Calculated properties

DFT (r2SCAN) predicts that W7Mo (space group P-4m2) (+0.8% uniaxial strain along [001]) has a mean density of states in a window of roughly ±0.2 eV centred on E<sub>F</sub> of 0.296 states/eV per atom.
RPBE gives Cr2O3 (space group R-3c) (+2.4% shear strain between [11-20] and [1-100]) a calculated E<sub>g</sub> (direct) of 1.572 eV. When Cr2O3 (corundum, R-3c) is measured, the smallest direct gap is 3.2 eV (film, 300 K, UV-Vis-IR absorption).
DFT-PBEsol gives Fe<sub>2</sub>CoNi (space group Pmmm) (-1% axial strain in the [010] direction) a magnetic moment of 1.80 μB/atom.
MACE-MPA-0 (machine-learned potential) predicts that BaB<sub>6</sub> (space group Pm-3m) has a longitudinal sound velocity v<sub>l</sub> (polycrystalline) of 8.693 km s⁻¹, a polycrystalline transverse sound velocity of 5.287 km s⁻¹ and an elastic-constant Debye temperature T<sub>D</sub> of 782.6 K. In the lab, it shows a Debye temperature of 824 K.
DFT-PBE gives InGaAlAs<sub>3</sub> (space group P3m1) (ε<sub>biax</sub> = -1.5% in the (0001) plane) a calculated band gap E<sub>g</sub> of 0.00 eV.
DFT (LDA) gives HoB<sub>2</sub> (space group P6/mmm) a Fermi-surface average of v<sub>F</sub> of 0.692 10⁵ m/s and a maximum local spin moment of 4.039 μB.
GFN1-xTB (tight binding) predicts that Pb4SSeTe2 (space group Pmm2) (-0.8% biaxial strain in the (001) plane) has an elastic strain energy of 1.625 meV atom⁻¹ and a half-trace of the in-plane stress tensor (compression negative) of -1.169 GPa.
SevenNet-0 (machine-learned potential) gives MgHf<sub>2</sub>O<sub>5</sub> (space group Cmcm) (-1.6% axial strain in the [010] direction) an elastic strain energy of 2.016 meV atom⁻¹ and a longitudinal stress in uniaxial tension (+) or compression (−) of -2.950 GPa.
DFT-PBEsol gives Bi2RuFeO6 (space group R3) (remark: not the ground state) a unit cell dimension a of 5.614 Å, a unit cell dimension c of 13.30 Å, a mass per unit volume of 9.205 g/cm^3 and an avg. NN distance r<sub>NN</sub> of 2.067 Å.
WC gives bcc Nb a mean density of states in a window of roughly ±0.2 eV centred on E<sub>F</sub> of 1.475 states/eV per atom and a Fermi-surface average of v<sub>F</sub> of 5.751 10⁵ m/s.
DFT-PBEsol gives AlGa<sub>3</sub>N<sub>4</sub> (space group P-43m) a min. optical phonon freq. at Γ (imag. as negative) of 189.0 cm^-1, a one-third of the trace of the high-frequency dielectric tensor of 5.527, a long-wavelength index of refraction (isotropic average) of 2.351 and a n<sub>e</sub> − n<sub>o</sub> of 0.000.
DFT (LDA) gives SiGe<sub>5</sub>N<sub>8</sub> (space group Pm) (ε<sub>biax</sub> = +0.5% in the (001) plane) an elastic strain energy of 0.547 meV atom⁻¹ and a half-trace of the in-plane stress tensor (compression negative) of 1.870 GPa.
DFT-PBEsol predicts that AgIn (space group R-3m) has a cell volume per atom of 20.1 Å³/atom.
GFN1-xTB (tight binding) gives In<sub>3</sub>AlN<sub>4</sub> (space group P3m1) a cell volume per atom of 16.1 Å³/atom.
rSCAN predicts that YNiO<sub>3</sub> (space group Pm-3m) (3 GPa) has a mean density of states in a window of roughly ±0.2 eV centred on E<sub>F</sub> of 0.212 states/eV per atom.
PET-OMat-S (machine-learned potential) predicts that a 2D slab of GeSe (biaxially strained in plane by -3%) has an elastic strain energy of 13.59 meV atom⁻¹ and an avg. in-plane σ<sub>2D</sub> (tension > 0) of -1.864 N/m.